Computed values

[r²SCAN+rVV10] dipotassium monoxide (K2O) in P-62m, No. 189: total magnetic moment per atom = 0.00 μ_B/atom
[r²SCAN] VSbO5 in Cmcm: average volume per atom = 16.1 Å^3/atom
[rev-vdW-DF2] MgCd3Se4 in I-42m: heat of formation = -0.75 eV atom⁻¹
[r²SCAN] antiperovskite Nd3InC: density = 6.87 g/cm3, E_hull (compound itself excluded from the hull) = -40 meV/atom, DOS(E_F) = 0.30 per eV per atom
[r²SCAN+rVV10] 3R-calcium disilicide in R-3m, No. 166: density = 2.39 g/cm3, E_hull (compound itself excluded from the hull) = -13 meV/atom, E_coh per atom = 4.39 eV atom⁻¹, DOS(E_F) = 0.22 per eV per atom; vs measured: CaSi2 (C12, R-3m): density 2.5 g/cm³
[HSE] SrPbGeSe4 in Ama2, No. 40: calculated minimum direct band gap = 2.35 eV
[r²SCAN] KCa4(BO3)3 in Amm2, No. 38: density = 3.10 g/cm3, E_hull (compound itself excluded from the hull) = 31 meV/atom, E_coh per atom = 6.13 eV atom⁻¹
[HSE] CaCuP in P6_3/mmc, No. 194: average volume per atom = 18.6 Å^3/atom
[r²SCAN+rVV10] BaCuH in R-3m, No. 166: average volume per atom = 22.1 Å^3/atom
[linear response in r²SCAN] YPtSi3 in I4mm: electron-phonon coupling constant λ (r2SCAN) = 0.76
[r²SCAN] LiIn3 in I4/mmm: density = 6.34 g/cm3, E_coh per atom = 2.39 eV atom⁻¹, DOS(E_F) = 0.33 per eV per atom
[r²SCAN+rVV10] Y5Ru2 in C2/c, No. 15: average volume per atom = 25.7 Å^3/atom
[HSE] monoclinic magnesium wolframate: calculated energy gap = 4.87 eV; vs measured: band gap 4.06 eV (wolframite, monoclinic)
[r²SCAN+rVV10] LuSI in Pmmn, No. 59, temperature: 300: vdW-corrected r2SCAN phonon thermal conductivity κ_ph in the direction of best heat conduction at room temperature = 5.0 W/m-K, isotropic average of the lattice thermal conductivity tensor at room temperature without isotopic disorder (phonon Boltzmann equation, r2SCAN meta-GGA) = 3.12 W/m-K, fractional four-phonon contribution to the inverse lifetime of heat-carrying phonons at room temperature from Boltzmann transport theory at the r2SCAN level = 21 %, phonon mean free path at 50% cumulative lattice thermal conductivity at room temperature (BTE, r2SCAN) = 16.4 nm
[r²SCAN+D4] 2H ε-gallium monoselenide: average electron effective mass = 0.22 m0; vs measured: GaSe (hexagonal, P63/mmc): electron mass 0.5 m_e (in the basal plane)
[r²SCAN+rVV10] PbTaS2 in P6_3/mmc, No. 194: α_sol (flat surface) = 51 %, Q_LSP (−ε′/ε″) at 633 nm = 0.00, reflectance at 633 nm = 37 %, visible light transmittance of a film 10 nm thick = 45 %, reflectance contrast between polarisations at 633 nm = 17 points, second-highest principal plasma energy divided by the highest = 1